Formula; Space group; System; Theory; Remark; Result; measured
Pd₂AgSn; P4/mmm; -; MACE-MPA-0 (machine-learned potential); -; wavenumber of the lowest-lying optical phonon at the Brillouin zone centre (negative if imaginary) 88.36 1/cm; -
RbVI₃; P6₃/mmc; in the unit cell of CsVI₃; r2SCAN; -; maximum local spin moment 2.799 μB; unstrained RbVI3 (P63/mmc): ordered moment 1.4 μB (for V, extrapolated to 0 K)
YScInN₃; P3m1; (0001) in-plane biaxial strain of -3%; PET-OMAD-S (machine-learned potential); -; "strain-induced change in total energy 29.35 meV/atom; mean in-plane stress σ_∥ (positive = tensile) -13.01 GPa"; -
Pb3P4; P-43m; -; PBEsol; -; bulk elastic modulus 18 GPa; -
Au2HfCl2Br4; C2/m; -; r2SCAN; -; ΔE_f -1.05 eV/atom; -
ε-Ti2N; P42/mnm; -; HSE06; -; ΔE_f -1.43 eV/atom; formation enthalpy -397.4 kJ/mol (handbook value quoted as experimental)
Pd₂Al₃Sn; Pn-3m; -; HSE06; -; computed E_gap 0.00 eV; -
MoRh; P4/mmm; -; RPA@r2SCAN; -; ΔE_f -0.18 eV/atom; -
CaGe₃S₄; Pm; (010) in-plane biaxial strain of +2.4%; BEEF-vdW; -; volume per atom 23.7 A^3/atom; -
CdZn3Se2Te2; R3m; +1.5% uniaxial strain along [11-20]; r2SCAN; without LO-TO splitting; maximum zone-center phonon frequency (no LO-TO splitting) 222 1/cm; -
GaAl₃As₂PSb; Pm; -; LAK; -; "directionally averaged hole effective mass (harmonic mean) 0.259 m₀; excess enthalpy over a mechanical mixture of Amm2 GaAl₃As₃Sb and Amm2 GaAl₃P₃Sb 2.072 meV/atom"; -
AuSH; P-1; -; r2SCAN+D3(BJ); without LO-TO splitting; maximum zone-center phonon frequency (no LO-TO splitting) 4203 1/cm; -
HfZr2S3Se3; P3m1; -; HSE06+D3(BJ); doubtful: it includes the strain energy of another functional's geometry; ΔE_f -1.69 eV/atom; -
Au₄TeSe₅; I4/m; in the unit cell of Ag₄TeSe₅; PBEsol; -; computed E_gap 0.00 eV; -
Nb2InC MAX phase; P63/mmc; -; HSE06; without LO-TO splitting; maximum zone-center phonon frequency (no LO-TO splitting) 652 1/cm; -
BaOsRuO6; P312; -; TASK; -; total magnetic moment per atom 0.01 μB per atom; -